Calculated properties

* V2WTi [Fm-3m, #225]: PBEsol a-axis lattice constant 6.121 Å, volumetric mass density 9.662 g cm⁻³, mean NN distance 2.650 Å, closest atom–atom distance 2.650 Å
* ZrBr [R-3m, #166], freestanding sheet, thickness of 2 layers: PBE+D3(BJ) (remark: doubtful) near-Fermi-level density of states (DOS, window half-width ≈ 0.2 eV) 0.199 states/eV per atom
* B1 CrN, Zr incorporated on the Cr sublattice (ZrCr), 1 of 16 replaced: SevenNet-0 (machine-learned potential) (remark: not the ground state) substitutional energy -2.3 eV
* SnGe7 [Pmm2, #25], neutral Sn-on-Ge antisite defect (SnGe) (site 3 of 7), 32 atoms/cell: PBE average nearest-neighbor outward relaxation at the defect site 0.109 Å, maximum atomic displacement in the host lattice 0.128 Å
* CaGa2As2 [R-3m], (11-20) surface, 4.0 Å film: PBE E_vac − E_VBM 4.1 eV
* NiCoIrSi6 [Imm2, #44]: r2SCAN+rVV10 (remark: doubtful: it includes the strain energy of another functional's geometry) mixing enthalpy with respect to Immm NiCo2Si6 and Immm NiIr2Si6 4.735 meV/atom
* TiCrP [P-62m, #189]: PBE formation energy -1.0 eV per atom
* AlIn3PAs3 [Amm2, #38]: SevenNet-l3i5 (machine-learned potential) volume per atom 27 Å^3/atom
* monoclinic LiYO2 (0 1 0) surface, 6.1 Å thick layer: PBE (remark: doubtful: it includes the strain energy of another functional's geometry) γ_surf 1.3 J m-2
* BaSrPt2Sb6 [Amm2, #38]: PBE average bond length from Sr to its 18 closest atoms 3.799 Å
* ZrSnSe2Te2 [P2/m, #10], freestanding sheet, layer count 1: LDA work function φ 5.5 eV
* zinc-blende SnC (1 1 0) surface, H-capped slab of thickness 3.6 Å: PBE E_vac − E_VBM 4.9 eV
* Cd2ZnS2Se (1 0 0) surface [I-4m2, #119], 6.1 Å thick layer: HSE06@PBE E_vac − E_VBM 6.2 eV
* SnSiGe2 [Cm]: LDA volume per atom 24 Å^3/atom
* NbWS2Se2 [P3m1, #156], neutral S-on-Se antisite defect (SSe) (next to 3 W), 24 atoms/cell: PBE+D3(BJ) average nearest-neighbor outward relaxation at the defect site -0.025 Å, maximum atomic displacement in the host lattice 0.025 Å
* CaMn2PAs (11-20) surface [P3m1, #156], 7.5 Å thick layer: r2SCAN (remark: doubtful: it includes the strain energy of another functional's geometry) γ_surf 1.0 J m-2
* pyrite-type RuTe2, Bi incorporated on the Ru sublattice (BiRu), 1 of 8 replaced: r2SCAN (remark: doubtful: it includes the strain energy of another functional's geometry) substitutional energy 2.8 eV
* scheelite SrWO4, neutral W vacancy (VW), 24 atoms/cell: PBE average nearest-neighbor outward relaxation at the defect site -0.478 Å, maximum atomic displacement in the host lattice 0.565 Å
* CuAuSn (0 0 1) surface [I4/mmm, #139], 19.4 Å thick layer: WC near-Fermi-level density of states (DOS, window half-width ≈ 0.2 eV) 0.443 states/eV per atom
* K3P (0001) surface [P6_3/mmc, #194], 5.1 Å thick layer: PBE+D3 (remark: doubtful: it includes the strain energy of another functional's geometry) γ_surf 0.3 J m-2
* Hf2ZrSe4Te2 [C2/m], sheet, 1 layer: optB88-vdW (remark: doubtful: it includes the strain energy of another functional's geometry) formation energy -1.2 eV per atom
* B2 CoTi [Pm-3m, #221]: PBE magnetic moment 0.4 Bohr magnetons per atom
* CuPt-ordered InAlP2 (11-20) surface, 4.0 Å thick layer: PBEsol theoretical minimum vertical band gap 2.094 eV; vs lab value: Al0.5In0.5P (alloy, F-43m): smallest direct gap = 2.69 eV (film, 5 K)
* TiMoSeTe3 [P3m1, #156], Sb incorporated on the Mo sublattice (SbMo), 1 of 4 replaced: rev-vdW-DF2 a-axis lattice constant 3.634 Å, lattice constant c 13.97 Å, average distance from the impurity site to the 6 nearest atoms 3.009 Å, relative change in volume per atom 4.587 %
* t-BaSnF4, freestanding sheet, layer count 1: PBE+D3(BJ) mean NN distance 2.348 Å, distance between the outermost atomic planes 8.297 Å, a-axis lattice constant 4.407 Å
* HfZrSi2O8 [I-4, #82], neutral Hf-on-Si antisite defect (HfSi) (site 1 of 2), 24-atom cell, chemical potentials of the pure elements: PBEsol (remark: doubtful: it includes the strain energy of another functional's geometry) formation energy E_f -1.6 eV
* hexagonal LaCl3 (0001) surface, 4.3 Å thick layer: r2SCAN+D4 EA 3.2 eV
* HfZrSeTe3 [P3m1, #156]: PBE+D3(BJ) a-axis lattice constant 3.834 Å, lattice constant c 25.70 Å
* wurtzite AlAs, S incorporated on the As sublattice (SAs), 1 of 18 replaced: HSEsol theoretical widest DOS gap near the Fermi level E_F 1.793 eV, theoretical E_gap (HOMO-LUMO) 0.000 eV, largest local spin magnetic moment μ_spin 0.047 μ_B; vs lab value: undoped AlAs (F-43m): band gap = 2.16 eV (298 K)
* InCu3O2 [R-3m, #166]: PBE a-axis lattice constant 5.935 Å, lattice constant c 9.822 Å
* zinc-blende GaSb [F-43m, #216]: PBEsol C11 78.45 GPa, C12 36.18 GPa; vs lab value: C11 = 88.4 GPa (at 298 K, from ultrasonic wave velocities), C12 = 40.4 GPa (ZnS type, single crystal, adiabatic)
* Pb2Ge5Si5 [P3m1, #156], neutral Si vacancy (VSi) (site 5 of 5), 36 atoms/cell: r2SCAN near-Fermi-level density of states (DOS, window half-width ≈ 0.4 eV) 0.187 states/eV per atom